PBEsol run on intermetallic Au3InSn4 (P-3m1, No. 164), -2.25% (11-20) biaxial strain finished: D(E) averaged from about 0.4 eV below to about 0.4 eV above E_F = 0.414 states/eV per atom, strain energy = 5.365 meV atom⁻¹, average in-plane stress (tensile positive) = -1.622 GPa
r²SCAN+rVV10 run on iron niobium telluride (FeNbTe3) (P2_1/m, No. 11), spins antiparallel between neighbouring (010) planes finished: net spin moment = 0.00 Bohr magnetons per atom
CHGNet 0.3.0+D3(BJ) (machine-learned potential) run on indium gallium phosphide (In3GaP4) (R3m, No. 160), -0.8% (0001) biaxial strain finished: volume = 23.5 Å^3/atom
r2SCAN run on tungsten oxide (WO2) (P4_2/mnm, No. 136), at the lattice parameters of HfO2 finished: D(E) averaged from about 0.2 eV below to about 0.2 eV above E_F = 0.823 states/eV per atom
PBEsol run on cubic CsSnBr3 (Pm-3m) finished: ν (Hill average) = 0.310, longitudinal wave speed c_L in a polycrystal = 2.878 km s⁻¹, polycrystalline transverse sound velocity = 1.511 km s⁻¹, θ_D from elastic constants = 149.5 K, hole effective mass (harmonic mean over directions) = 0.040 m₀
PBE run on GeSc2Te4 (Cmme) (remark: doubtful: it includes the strain energy of another functional's geometry) finished: energy relative to the I-4m2 ordering = 8.182 meV atom⁻¹
PBE run on intermetallic W2MnNi3Ga2 (Pn-3m, No. 224) finished: lattice parameter a = 5.917 Å
GLLB-SC run on hafnium tin oxide (Hf3SnO8) (I-42m, No. 121) finished: average electron effective mass = 0.68 m₀
MACE-MPA-0 (machine-learned potential) run on Au2AgSn3 (P-3m1) finished: volume = 24.0 Å^3/atom
HSE06@PBE run on tantalum nitride (Ta3N5) (Cmcm, No. 63), -1% (001) biaxial strain finished: calculated direct band gap = 2.655 eV
PET-OMat-S (machine-learned potential) run on NaInSTe (I212121) (remark: doubtful: it relaxed to a cell whose proportions differ from the given one's by over 8%; without LO-TO splitting) finished: maximum zone-center phonon frequency (no LO-TO splitting) = 280 1/cm
PBE run on strontium titanium oxide (SrTiO3) (Imma, No. 74) finished: distance from Ti to its farthest first-shell neighbor = 1.974 Å
r2SCAN run on Pd2Ni2SiGe3 (Pm, No. 6), +2% (001) biaxial strain finished: D(E) averaged from about 0.2 eV below to about 0.2 eV above E_F = 0.285 states/eV per atom
r2SCAN run on half-Heusler ScAuSn (F-43m, No. 216), +1.5% uniaxial strain parallel to [001] finished: strain energy = 1.548 meV atom⁻¹, axial stress under uniaxial loading (tensile positive) = 1.462 GPa
CHGNet 0.3.0 (machine-learned potential) run on lead tin telluride (PbSnTe2) (R-3m, No. 166) (remark: without LO-TO splitting) finished: maximum zone-center phonon frequency (no LO-TO splitting) = 100 1/cm; vs experiment: Pb0.5Sn0.5Te (alloy, cubic rocksalt, Fm-3m): highest zone-centre phonon 29.04 cm⁻¹ (5 K, inelastic neutron scattering)
LDA run on bismuth antimonide (BiSb) (Fm-3m, No. 225) finished: volume = 30.7 Å^3/atom
PBE run on yttrium manganese cobalt boride (YMn3CoB) (P6/mmm, No. 191) finished: lattice parameter a = 5.102 Å, unit cell dimension c = 7.028 Å
PBEsol run on lithium nickel aluminum oxide (Li2NiAlO4) (C2/m, No. 12), +3% (001) biaxial strain finished: lattice parameter a = 9.904 Å, cell parameter along the b axis = 2.925 Å, unit cell dimension c = 4.795 Å, crystal density = 3.994 g/cm^3, ⟨d_NN⟩ = 1.914 Å, shortest bond length from Al to its first coordination sphere = 1.869 Å
PET-OMAD-S (machine-learned potential) run on ZnSnCSe (I2_12_12_1, No. 24), +1.5% uniaxial strain parallel to [010] finished: volume = 19.2 Å^3/atom
rSCAN run on PdTe2 (P-3m1), at 3 GPa finished: volume = 24.0 Å^3/atom; vs experiment: PdTe2 (P-3m1) at ambient pressure: volume 23.90 Å³/atom (113 K, diffraction)
PET-OMat-S+D3(BJ) (machine-learned potential) run on GaAlNP (P3m1), -2% biaxial strain in the (0001) plane (remark: without LO-TO splitting) finished: maximum zone-center phonon frequency (no LO-TO splitting) = 681 1/cm
PBEsol run on barium strontium titanium oxide (BaSrTi2O6) (Amm2, No. 38), -1.5% uniaxial strain parallel to [001] (remark: without LO-TO splitting) finished: maximum zone-center phonon frequency (no LO-TO splitting) = 708 1/cm
PBE+D3(BJ) run on As2Se3 (C2/m, No. 12), -2% uniaxial strain parallel to [001] finished: calculated direct band gap = 0.595 eV; vs experiment: unstrained As2Se3 (phase not stated): smallest direct gap 2.0 eV (single crystal, 300 K, optical absorption)
HSE06 run on zirconium tin sulfide (ZrSnS4), ultrathin sheet finished: ionisation energy = 7.12 eV